Calculations on CsNdNi₄As₄ (space group C2/m, no. 12) with PBEsol yield a mass per unit volume of 7.206 g/cc, an avg. NN distance r_NN of 2.490 angstrom, an a-axis length of 12.90 angstrom, a unit-cell parameter b of 3.888 angstrom, a unit-cell parameter c of 7.820 angstrom and a β (conventional cell) of 107.5 degrees.
With PBE, we obtain for CdBe₄STe₄ (space group Imm2, no. 44) a mass per unit volume of 4.959 g/cc, an avg. NN distance r_NN of 2.358 angstrom, an a-axis length of 4.035 angstrom, a unit-cell parameter b of 19.93 angstrom, a unit-cell parameter c of 5.755 angstrom and an average distance from the Be site to its 4 nearest neighbors of 2.425 angstrom.
Calculations on In₇GaNSb₇ (space group Cm, no. 8) with PBEsol yield a mass per unit volume of 5.898 g/cc, an avg. NN distance r_NN of 2.608 angstrom, an a-axis length of 28.81 angstrom, a unit-cell parameter b of 4.427 angstrom, a unit-cell parameter c of 7.713 angstrom and a β (conventional cell) of 95.21 degrees.
Calculations on K2Ge2Se5 (space group C2/c) with LDA yield a mass per unit volume of 4.270 g/cc, an avg. NN distance r_NN of 2.530 angstrom, an a-axis length of 10.87 angstrom, a unit-cell parameter b of 8.524 angstrom, a unit-cell parameter c of 10.87 angstrom and a β (conventional cell) of 107.2 degrees. In the lab, K2Ge2Se5 (monoclinic, second modification) shows a density of 3.669 g/cm³ (100 K, X-ray density).
With r²SCAN, we obtain for Ti₂ZrMoC₄ (space group P2/m, no. 10) a mass per unit volume of 6.319 g/cc, an avg. NN distance r_NN of 2.187 angstrom, an a-axis length of 5.416 angstrom, a unit-cell parameter b of 3.131 angstrom, a unit-cell parameter c of 5.431 angstrom and a β (conventional cell) of 109.2 degrees.
With PBE, we obtain for Cu₄In₇Sn (space group P4̄3m, no. 215) a mass per unit volume of 7.532 g/cc, an avg. NN distance r_NN of 2.758 angstrom, an a-axis length of 6.378 angstrom and an average distance from the Cu site to its 8 nearest neighbors of 2.762 angstrom.
Calculations on Ge₂SbAlSe₅ (space group P3m1, no. 156) with rev-vdW-DF2 yield a mass per unit volume of 5.453 g/cc, an avg. NN distance r_NN of 2.704 angstrom, an a-axis length of 3.903 angstrom, a unit-cell parameter c of 15.90 angstrom and an avg. 1NN shell distance (Se site) of 2.785 angstrom.
Calculations on Mo₆SnS₈ Chevrel phase with PBEsol yield a mass per unit volume of 5.869 g/cc, an avg. NN distance r_NN of 2.417 angstrom, an a-axis length of 9.065 angstrom, a unit-cell parameter c of 11.34 angstrom and an average distance from the Sn site to its 8 nearest neighbors of 2.969 angstrom. As measured, it has a = 9.174, c = 11.367 Å (powder, diffraction).
Calculations on KScHf2O6 (space group P4/mmm) with r²SCAN yield a mass per unit volume of 6.795 g/cc, an avg. NN distance r_NN of 2.166 angstrom, an a-axis length of 4.022 angstrom, a unit-cell parameter c of 8.114 angstrom and an average distance from the Sc site to its 12 nearest neighbors of 2.686 angstrom.
Calculations on Mg2SbS2 (space group P63/mmc) with r²SCAN+D3(BJ) yield a mass per unit volume of 3.253 g/cc, an avg. NN distance r_NN of 2.546 angstrom, an a-axis length of 3.928 angstrom, a unit-cell parameter c of 17.92 angstrom and an average distance from the S site to its 3 nearest neighbors of 2.352 angstrom.
Calculations on Ga₂Se₃ (space group R3̄m, no. 166) with PBE+D3(BJ) yield a mass per unit volume of 5.909 g/cc, an avg. NN distance r_NN of 2.551 angstrom, an a-axis length of 3.730 angstrom, a unit-cell parameter c of 26.33 angstrom and an average distance from the Ga site to its 6 nearest neighbors of 2.636 angstrom.
Calculations on Ga₂STe₂ (space group R3m, no. 160) with PBE+D3(BJ) yield a mass per unit volume of 5.993 g/cc, an avg. NN distance r_NN of 2.634 angstrom, an a-axis length of 3.802 angstrom, a unit-cell parameter c of 28.33 angstrom and an avg. 1NN shell distance (Ga site) of 2.675 angstrom.
With PBE, we obtain for Sr₂ZrSnO₆ (space group Fm3̄m, no. 225) a mass per unit volume of 5.627 g/cc, an avg. NN distance r_NN of 2.237 angstrom, an a-axis length of 8.281 angstrom and an average distance from the Zr site to its 6 nearest neighbors of 2.078 angstrom.
With PBE, we obtain for AuSbSeTe (space group P3m1, no. 156) a mass per unit volume of 8.281 g/cc, an avg. NN distance r_NN of 2.919 angstrom, an a-axis length of 4.168 angstrom, a unit-cell parameter c of 7.000 angstrom and an average distance from the Au site to its 8 nearest neighbors of 3.059 angstrom.
With PBEsol, we obtain for alpha-PbO2-type SnO2 (space group Pbcn) (at 7.5 GPa) a mass per unit volume of 7.241 g/cc, an avg. NN distance r_NN of 2.016 angstrom and an average distance from the Sn site to its 7 nearest neighbors of 2.222 angstrom. When SnO2 (tetragonal, P42/mnm) at ambient pressure is measured, the density is 7 g/cm³.
Calculations on Cs₂NaCuO₂ (space group C2/m, no. 12) with PBEsol yield a mass per unit volume of 3.596 g/cc, an avg. NN distance r_NN of 2.208 angstrom, an a-axis length of 12.97 angstrom, a unit-cell parameter b of 5.239 angstrom, a unit-cell parameter c of 5.659 angstrom and a β (conventional cell) of 112.7 degrees.